CaO6SnZr2 (space group P4/mmm)
functional: GW (G0W0 from PBE)
calculated smallest direct gap: 3.591 eV

BeHgTe4Zn2 (space group Pm)
functional: HSE06@PBE
calculated smallest direct gap: 1.703 eV

chalcopyrite AlCuS2 (space group I-42d), uniaxial strain ∥ [001]: +1%
functional: DFT (LDA)
calculated smallest direct gap: 1.999 eV
experiment: unstrained AlCuS2 (chalcopyrite, I-42d): band gap 3.6 eV

rhombohedral KNbO3, (0001) in-plane biaxial strain of +1%
functional: SCAN
calculated smallest direct gap: 3.814 eV

Ba2O6SnTi (space group Fm-3m), under 3 GPa
functional: PBEsol+SOC
calculated smallest direct gap: 3.226 eV

rock-salt SrTe
functional: PBEsol0
calculated smallest direct gap: 3.605 eV
experiment: smallest direct gap 3.6 eV (optical spectroscopy)

InGa2AlO6 (space group R3), +1.12% shear strain between [0001] and [11-20]
functional: SCAN
calculated smallest direct gap: 3.494 eV

BiSbSnTe4, isolated sheet
functional: PW91
calculated smallest direct gap: 0.835 eV

rutile GeO2 (space group P4_2/mnm)
functional: DFT-PBEsol
calculated smallest direct gap: 1.123 eV
experiment: band gap 4.68 eV (rutile, 10 K, optical absorption)

La4N2Se3 (space group Pnnm)
functional: HSE06@PBE
calculated smallest direct gap: 2.269 eV

KLuS2 (space group R-3m)
functional: DFT-PBE
calculated smallest direct gap: 3.177 eV

PtS5SeSn2 (space group Cm), (100) in-plane biaxial strain of +3%
functional: GW (G0W0 from PBE)
calculated smallest direct gap: 1.704 eV

O2Si (space group P6_222)
functional: HSE06@PBE
calculated smallest direct gap: 7.684 eV
experiment: O2Si (P42/mnm): optical gap 8.75 eV (single crystal, 290 K, optical absorption threshold)

HfSe6SnZr (space group P3m1), (0001) in-plane biaxial strain of +1%
functional: PBE0@PBE
calculated smallest direct gap: 2.453 eV

Mg3O8Sn5 (space group P4mm)
functional: LDA+U
calculated smallest direct gap: 1.351 eV

ordered Cd0.5Zn0.5Se (space group P3m1)
functional: WC
calculated smallest direct gap: 0.610 eV
experiment: Cd0.5Zn0.5Se (alloy, F-43m): band gap 2.1 eV (experimental value quoted from Adachi's 2009 compilation)